Simulation summary

crystal & symmetry & case & functional & remark & result & experimental value \\
\hline
Cd3HgS2Te2 & R3m & P substituting for Te (next to 1 Cd and 3 Hg), 1 in 8 & HSE06 & - & calculated widest gap near the Fermi level 0.575 eV; calculated gap between filled and empty levels 0.000 eV & - \\
In$_{4}$GaAs$_{4}$Sb & No. 8 & - & HSE06 & - & calculated gap between filled and empty levels 0.180 eV & - \\
wurtz-stannite AgCd$_{2}$GaSe$_{4}$ & No. 31 & - & DD-PBE0 & - & calculated widest gap near the Fermi level 1.101 eV; calculated gap between filled and empty levels 1.101 eV & band gap = 1.7 eV (293 K, optical absorption edge) \\
Au$_{5}$Ag & No. 65 & (010) slab, thickness t = 12.4 Å & PBEsol & - & calculated band gap 0.0 eV & - \\
Ti$_{3}$PdPt$_{2}$In$_{3}$ & No. 174 & - & MACE-MPA-0 (machine-learned potential) & - & shear modulus (Hill average) 36.66 GPa; Young's modulus (Hill average) 100.3 GPa; highest zone-centre vibration of the computed cell 209.2 cm⁻¹; Poisson's ratio (Hill average) 0.368; longitudinal speed of sound in a polycrystal 4.169 km/s; transverse speed of sound in a polycrystal 1.905 km/s & - \\
TiNbGe & No. 189 & (10$\bar{1}$0) slab, thickness t = 5.9 Å & r²SCAN & - & work function 4.0 eV & - \\
RhPtGe & F-43m & neutral Pt vacancy, 24-atom cell & r2SCAN+rVV10+SOC & - & density of states within about 0.4 eV of the Fermi level 0.384 states/eV per atom & - \\
Nb$_{6}$Zn$_{7}$ & No. 166 & Nb-site Ta (15-fold site), 1-in-24 replacement & SOGGA & doubtful: it includes the strain energy of another functional's geometry & substitution energy 0.0 eV & - \\